Ge substituting for In (site 3 of 7) in In7NP6 in Cm (1 in 21) was studied in GGA-PBEsol, where its ΔE_sub equals 0.67 eV.
Within r²SCAN, a (3 1 1) slab of cubic Ni3Si (trinickel silicide) in #221 (slab thickness = 7.3 Å) is found to have a density of states N(E) averaged over approximately EF ± 0.2 eV of 0.891 states/eV per atom.
As measured, CdS (P63mc) has a shear modulus of 15 GPa, a Young's modulus of 45 GPa and a Poisson's ratio of 0.364 (isotropic average of measured elastic constants). hawleyite (cadmium(II) sulfide) was studied in PBEsol+D3(BJ), where its Hill-averaged shear modulus GH equals 16.39 GPa, its polycrystalline Young's modulus (Hill) equals 45.47 GPa, its elastic constant C11 equals 79.75 GPa, its elastic constant C12 equals 61.05 GPa, its elastic constant C44 equals 23.86 GPa and its νH equals 0.387.
Within HISS, hexagonal Co2Ir in #187 (remark: not the ground state) is found to have a density of states N(E) averaged over approximately EF ± 0.2 eV of 0.370 states/eV per atom.